A (001) slab of Pt₄Fe₃Ti₂ [C2/m] (23.0 Å film) was studied in MACE-MPA-0 (machine-learned potential), where its surface energy equals 2.31 J/m^2. AlGaZn₂Ca [Imm2] was studied in PBEsol, where its cell volume per atom equals 18.5 A^3/atom. Within HSEsol+SOC, a freestanding sheet of tantalum diselenide [Cmce] (1 layer) is found to have a work function of 5.56 eV. As measured, TaSe2 (P63/mmc) has a work function of 5.5 eV (film, 4 layers, in-situ ultraviolet photoemission). The neutral point defect V_C (site 1 of 2) in AlZr₆C₄ [P2₁/m] (44-atom cell) was studied in r2SCAN, where its density of states within about 0.4 eV of the Fermi energy equals 0.377 states/eV per atom. Within DD-PBE0, tantalum pentoxide [Pmmn] is found to have a computed maximum bandgap in the neighbourhood of the Fermi energy of 4.183 eV and a computed energy of the lowest unoccupied state relative to the highest occupied state of 4.183 eV. In experiments on Ta2O5 (Amm2), the band gap is 4.0 eV (powder, diffuse reflectance). A freestanding sheet of Sb₆SeTe₈ [C2/m] (2 layers) was studied in rev-vdW-DF2, where its computed Eg equals 0.45 eV. Within PBEsol, the (10-10) surface of wurtzite LiBr [P63mc] (14.3 Å film) is found to have a nearest-neighbor distance averaged over all atoms of 2.469 Å, a slab thickness d between the centres of the outermost atoms of 12.16 Å and a separation of the closest pair of atoms of 2.392 Å. Sr2Au [Pnnm] was studied in optB88-vdW, where its density of states within about 0.2 eV of the Fermi energy equals 0.585 states/eV per atom. K2Ag2ZrTe4 [C222] was studied in SevenNet-l3i5 (machine-learned potential), where its cell volume per atom equals 35.3 A^3/atom. Within PET-OMAD-S (machine-learned potential), Sn₂GaMgBa [I4̄m2] is found to have an incompressibility of 37 GPa. GaAgMgCaSe₄ [I4̄] was studied in PET-OMat-S (machine-learned potential), where its cell volume per atom equals 28.4 A^3/atom. Within PBEsol, a (100) slab of RbICl [P1̄] (18.3 Å film) is found to have a surface energy of 0.16 J/m^2. ordered In₀.₆Ga₀.₄P [Imm2] was studied in HSE06, where its computed Eg equals 1.69 eV. Within r2SCAN, the point defect Ru_Rh in Sn₂AuRh [P3̄m1] (1 in 9) is found to have a unit cell dimension a of 4.156 Å, a lattice parameter c of 5.523 Å, an average nearest-neighbor distance at the 8-coordinate dopant site of 2.702 Å and a change in average atomic volume of -0.022 %. Within HSE06, the neutral point defect Ga_Se in a sheet of gallium selenide (36-atom cell) (remark: doubtful) is found to have an ionization energy of 5.02 eV. A (001) slab of CaAs₂ [Pnma] (15.5 Å film) was studied in LDA, where its computed Eg equals 0.00 eV.